Computed values

At the PET-OMAD-S (machine-learned potential) level, rutile WO2 in P42/mnm (-2.4% biaxial strain in the (001) plane) shows a volume of 11 Å³ per atom. Measurements on unstrained WO2 (P21/c) find a volume of 11.09 Å³/atom (diffraction).